Computed values

Crystal, Space group, Case, lab value, Theory, Remark, Result
Ti2Te3, P-31c, -0.8% uniaxial strain along [0001], -, r²SCAN, -, a-axis lattice constant 6.812 angstrom; unit cell dimension c 12.57 angstrom; ρ 6.291 g cm⁻³; average nearest-neighbor distance 2.779 angstrom; shortest Ti–neighbor distance in the first coordination shell 2.777 angstrom; maximum first-shell bond length around titanium 3.020 angstrom
orthorhombic HfMoS4, Cmmm, -, -, GGA-PBE, doubtful: it includes the strain energy of another functional's geometry, enthalpy of formation -0.87 eV per atom
In2GeSiO7, Cm, -1.5% uniaxial strain along [100], -, PBE+D3(BJ), -, electron effective mass 0.30 m_0
cubic Sn2SrPbO6, Fm-3m, -, -, MACE-MPA-0 (machine-learned potential), without LO-TO splitting, highest-frequency Γ mode without LO–TO splitting 737 cm⁻¹
orthorhombic SnPbSSe, Amm2, -, -, rev-vdW-DF2, -, volume per atom 26.5 A^3/atom
trigonal GaScYN3, P3m1, -, -, GGA-PBEsol, without LO-TO splitting, highest-frequency Γ mode without LO–TO splitting 612 cm⁻¹
tetragonal VTaO5, I4mm, -, -, GGA-PBEsol, -, enthalpy of formation -2.36 eV per atom
monoclinic PtZrS2Se2, P2/m, -, -, GW (G0W0@PBE), -, calculated bandgap energy 0.99 eV
WSeTe, -, two-dimensional crystal, -, HSE06, doubtful, CBM depth below vacuum 3.80 eV
monoclinic ordered Mg0.375Zn0.625S, Pm, -, -, LDA, -, calculated bandgap energy 2.35 eV
hexagonal Ga2Mg4O7, P6_3/mmc, under 16 GPa pressure, -, PBE0@PBE, -, calculated bandgap energy 5.43 eV
InSbSeTe2, -, "two-dimensional crystal, fixed BiSbSeTe2 cell", -, HSE06@PBE, -, calculated lowest direct bandgap 1.270 eV
W6CoCu, Pm-3, -, -, MACE-MPA-0 (machine-learned potential), -, polycrystalline longitudinal sound velocity 4.754 km/s; transverse elastic wave velocity in the polycrystal 2.499 km/s; elastic Debye temperature θD 338.3 K
Hf3NbO8, Amm2, -, -, GGA-PBE, -, enthalpy of formation -3.20 eV per atom
Ti4Pt3RuSi8, Pm, -, -, BLYP, doubtful: it includes the strain energy of another functional's geometry, enthalpy of formation -0.32 eV per atom
monoclinic Fe2LuO4, C2/m, (001) plane strained biaxially by -1%, -, PW91, -, largest local magnetic moment (spin contribution) 3.622 μ_B
tetragonal SnHfCd2O6, I4mm, under 6 GPa pressure, -, PET-MAD-S 1.6 (machine-learned potential), -, volume per atom 13.1 A^3/atom
monoclinic Al2GaAs3, Cm, "44% unlike-species pairs, Cm ordering", -, GGA-PBEsol, -, energy relative to the Cm ordering with 39% unlike pairs 0.190 meV per atom
Al4SbAs3, P-43m, "+3% uniaxial strain along [001], other dimensions held", -, SCAN, -, direction-averaged hole mass mh (harmonic mean) 0.203 m_0
rhombohedral ordered AlAs0.2Sb0.8, R3m, (0001) plane strained biaxially by -2%, -, GGA-PBEsol, -, volume per atom 27.2 A^3/atom
rhombohedral BiSbSe3, R3m, under uniaxial strain of -1.5% in the [11-20] direction, -, PBE+D3(BJ), -, E(ε) − E(0) 1.265 meV per atom; uniaxial tensile stress (negative in compression) -0.981 GPa
orthorhombic AlGaS3, Pmn2_1, -, -, GGA-PBEsol, without LO-TO splitting, highest-frequency Γ mode without LO–TO splitting 562 cm⁻¹
cubic ZrO2, Fm-3m, at 6 GPa, "ZrO2 (monoclinic, P21/c) at ambient pressure: highest zone-centre phonon 757 cm⁻¹ (highest Raman-active mode, Raman spectroscopy)", GGA-PBEsol, without LO-TO splitting, highest-frequency Γ mode without LO–TO splitting 586 cm⁻¹
orthorhombic AlScYN3, Imm2, -, -, GGA-PBE, doubtful, electron effective mass 0.28 m_0
rhombohedral GaFe3O6, R3, (0001) plane strained biaxially by +1%, -, GGA-PBEsol, -, calculated bandgap energy 0.71 eV
wurtzite SiGe, P63mc, +2% uniaxial strain along [1-100], "Si0.5Ge0.5 (diamond-type random alloy, Fd-3m): highest zone-centre phonon 490 cm⁻¹ (film, 300 K, Raman scattering)", PET-MAD-S 1.6 (machine-learned potential), without LO-TO splitting, highest-frequency Γ mode without LO–TO splitting 411 cm⁻¹
rhombohedral Ti2Hf2C3N, R3m, -, -, PET-MAD-S 1.6 (machine-learned potential), -, volume per atom 11.2 A^3/atom
rhombohedral GaSc6N7, R-3m, -, -, optB86b-vdW, doubtful: it includes the strain energy of another functional's geometry, enthalpy of formation -1.87 eV per atom
tetragonal B5P2As2Sb, I-4m2, -, -, GFN1-xTB (tight binding), -, GH 117.7 GPa; VRH Young's modulus 281.0 GPa; C11 333.5 GPa; C12 38.04 GPa; C13 89.19 GPa; C33 275.4 GPa
ordered ScAsSe0.5S1.5Te, -, two-dimensional crystal, -, HSE06, -, calculated lowest direct bandgap 1.772 eV
monoclinic ordered InSe0.5S0.5, Pm, "50% unlike-species pairs, Pm ordering", -, PBE+D3(BJ), -, enthalpy of formation -0.53 eV per atom
hcp Al, -, -, -, SCAN, without LO-TO splitting, highest-frequency Γ mode without LO–TO splitting 313 cm⁻¹